DFT results

PET-OMat-S (machine-learned potential) gives AuCu3Sn4 (C2/m) (remark: without LO-TO splitting) a highest-frequency Γ mode without LO–TO splitting of 211 cm^-1.
DFT-PBEsol predicts that Zr2IrAuSn2 (R3m) has a cell parameter a of 4.509 Å and a length of lattice vector c of 22.02 Å.
SevenNet-l3i5 (machine-learned potential) gives a P_S center (next to 5 La) in α-lanthanum disulfide (P2_1/c) (1 in every 16 substituted) a substitutional energy of 2.3 eV.
DFT-PBEsol gives AuAlO2 (R-3m) (remark: without LO-TO splitting) a highest-frequency Γ mode without LO–TO splitting of 705 cm^-1.
rev-vdW-DF2 predicts that a 2D slab of GST124 (R3m) (1-layer slab) (remark: doubtful) has an IP of 4.8 eV.
PBE+D3(BJ) gives ordered GaSe0.5S0.5 (C2/m) a cell parameter a of 32.12 Å, a unit-cell edge length b of 3.692 Å, a length of lattice vector c of 6.385 Å, a mass density of 4.472 g cm⁻³, an average nearest-neighbor distance of 2.390 Å and a conventional-cell β of 100.8 degrees.
PW91 predicts that the (100) surface of PdNiGeSi (Pmn21) (3.5 Å film) (remark: doubtful: it includes the strain energy of another functional's geometry) has a surface energy σ of 1.1 J m⁻².
PBEsol+D3(BJ) gives a S_i^× center in ZnCd2SSe2 (Cm) (pure-element reservoirs, 30-atom supercell) (remark: doubtful: it includes the strain energy of another functional's geometry) a defect formation energy of 0.2 eV.
TPSS predicts that a V_Na^× center (next to 4 Bi and 4 Na) in cubic sodium bismuthide (supercell size: 32 atoms) has a calculated ε(lowest unoccupied) − ε(highest occupied) of 0.000 eV.
DFT-PBEsol gives Ti substituting for Nb in Li2TaNbO6 (R3) (1 in 4) a substitutional energy of 1.9 eV.
DFT-PBEsol predicts that ordered Ta0.5Nb0.5C (P-6m2) has a V/N of 11 Å³/atom.
rev-vdW-DF2 predicts that a Zr_i^× center in zirconium pentatelluride (Cmcm) (36-atom cell, Te-rich growth conditions) has a defect formation energy of 2.8 eV.
WC gives a neutral H interstitial in GaAlN2 (P3m1) (36-atom cell) a total spin magnetic moment of the cell of 0.926 μ_B and a max. atomic spin moment ms of 0.213 μ_B.
DFT (r2SCAN) predicts that a V_Zr^× center in ordered Hf0.5Zr0.5O2 (Pmn2_1) (supercell size: 24 atoms) has an avg. 1NN radial relaxation around the defect (+ outward, − inward) of 0.178 Å and a largest displacement of a host atom of 0.463 Å.
DFT-PBE predicts that FeCoNi (Imm2) has an electronic density of states near the Fermi level (within about 0.2 eV) of 1.107 states/eV per atom, an average band velocity magnitude at EF of 2.477 10⁵ m/s, a spin polarisation near the Fermi level of -69.31 % and a max. atomic spin moment ms of 2.506 μ_B.
As measured, the (111) surface of Pt (Fm-3m) has a work function of 5.7 eV (fcc, (111) face). DFT-PBEsol gives the face-centered cubic platinum (111) surface (film thickness 15.9 Å) an E_vac − EF of 5.8 eV.